{"formula": "GeSiCSn", "sg": "P3m1", "case": "(11-20) surface, 5.6 Å film", "xc": "DFT-r2SCAN", "work function Φ [eV]": 5.05}
{"formula": "GaAl6As7", "sg": "Cm, monoclinic", "case": "neutral point defect Va_As (site 3 of 7), 42-atom supercell", "xc": "DFT-PBE", "average outward displacement of the defect's nearest neighbors [Å]": -0.278, "max. displacement of host atoms [Å]": 0.453}
{"formula": "rock-salt SnAs", "sg": "Fm-3m", "case": "(001) surface, 8.6 Å film", "xc": "MACE-MPA-0 (machine-learned potential)", "surface energy per unit area [J m⁻²]": 0.39}
{"formula": "ordered GaTe0.5Se0.5", "case": "freestanding sheet", "xc": "DFT-PBEsol", "calculated E_gap [eV]": 1.22}
{"formula": "LiO", "sg": "P-62m, hexagonal", "case": "neutral point defect Li_i, 36-atom supercell", "xc": "r2SCAN0", "calculated electronic gap between occupied and empty levels [eV]": 0.000, "total spin moment ms of the cell [Bohr magnetons]": 1, "largest single-site spin moment (m_max) [Bohr magnetons]": 0.194}
{"formula": "PtCdPb", "case": "slab cut parallel to the (110) plane, ≈9 Å thick, Cd → Li substitution at the outermost Cd sites", "xc": "DFT-PBEsol", "work function Φ [eV]": 4.15}
{"formula": "NiPtSi", "sg": "P-62m", "xc": "AM05", "remark": "doubtful: it relaxed to a cell whose proportions differ from the given one's by over 8%", "volume [Å³ per atom]": 12.7}
{"formula": "sulvanite-type Cu3TaSe4", "xc": "DFT-PBE", "mass density [g/cc]": 6.044, "nearest-neighbor distance averaged over all atoms [Å]": 2.466, "a-axis lattice constant [Å]": 5.738, "mean nearest-neighbour (NN) distance of selenium for a coordination number of 4 [Å]": 2.473, "measured": "a = 5.66 Å (powder, X-ray diffraction)"}
{"formula": "Li2CdPb", "sg": "Fm-3m, cubic", "case": "point defect Hg_Cd, 1-in-8 replacement", "xc": "DFT-PBE", "remark": "doubtful", "DOS near EF (about ±0.4 eV) [states/eV per atom]": 0.302}
{"formula": "ordered In0.5Ga0.5P", "sg": "P3m1, trigonal", "case": "(11-20) face, 6.0-Å-thick slab", "xc": "PBEsol+D3", "remark": "doubtful: it includes the strain energy of another functional's geometry", "surface energy per unit area [J m⁻²]": 0.88}
{"formula": "gamma-MoNi3", "case": "(100) face, 8.4-Å-thick slab", "xc": "DFT-r2SCAN", "work function Φ [eV]": 5.06}
{"formula": "MnSbSe2I", "sg": "C2/m, monoclinic", "xc": "DFT-HSE06", "magnetization M [μ_B/atom]": 1.00}
{"formula": "wurtzite BN", "case": "point defect Al_B, 1-in-24 replacement", "xc": "DFT-PBEsol", "calculated widest gap in the density of states around EF [eV]": 4.941, "calculated electronic gap between occupied and empty levels [eV]": 4.941, "measured": "undoped BN (h-BN, P63/mmc): band gap 5.97 eV (approximate)"}
{"formula": "hexagonal WSi2", "sg": "P6422, hexagonal", "xc": "DFT-PBE", "formation energy per atom [eV per atom]": -0.27, "measured": "WSi2 (I4/mmm): formation enthalpy -22.2 kcal/mol, or -0.321 eV/atom (298 K)"}
{"formula": "NiFe", "sg": "R-3m, rhombohedral", "case": "(10-10) face, 4.3-Å-thick slab", "xc": "DFT-PBEsol", "work function Φ [eV]": 4.72}
{"formula": "Si3GeSn2", "sg": "P3m1, trigonal", "xc": "vdW-DF-cx", "remark": "doubtful", "DOS near EF (about ±0.4 eV) [states/eV per atom]": 0.215}
{"formula": "VSb2", "sg": "I4/mcm, tetragonal", "case": "(101) face, 6.3-Å-thick slab", "xc": "PET-OMat-S (machine-learned potential)", "surface energy per unit area [J m⁻²]": 0.71}
{"formula": "Ga3PAs2", "sg": "Imm2, orthorhombic", "case": "(010) face, 18.0-Å-thick slab", "xc": "DFT-r2SCAN", "electron affinity [eV]": 3.99}
{"formula": "SnO", "sg": "Pmn21", "case": "sheet, 1 layer", "xc": "DFT (LDA)", "calculated E_gap [eV]": 2.47, "measured": "SnO (P4/nmm): optical gap 4.2 eV (nanostructure, 1 layer, electron energy-loss onset)"}
{"formula": "stishovite (SiO2)", "xc": "DFT-r2SCAN", "formation energy per atom [eV per atom]": -2.88, "measured": "formation enthalpy -874.4 kJ/mol (stishovite, 298 K)"}
{"formula": "ordered Mg0.5Zn0.5Cl2", "sg": "C2/m, monoclinic", "xc": "HSE06@PBE", "calculated E_gap [eV]": 5.86}
{"formula": "Sn2GeSeTe2", "sg": "Cm", "xc": "DFT-PBE", "formation energy per atom [eV per atom]": -0.26}
{"formula": "NiAs-type PtBi", "sg": "P63/mmc", "case": "Sb substituting for Bi, 1 in 16", "xc": "DFT-PBEsol", "ΔE_sub [eV]": -0.32}
{"formula": "SrAu2As2", "sg": "P4/nmm, tetragonal", "case": "(100) face, 9.0-Å-thick slab", "xc": "revPBE+D3(BJ)", "remark": "doubtful: it includes the strain energy of another functional's geometry", "surface energy per unit area [J m⁻²]": 1.07}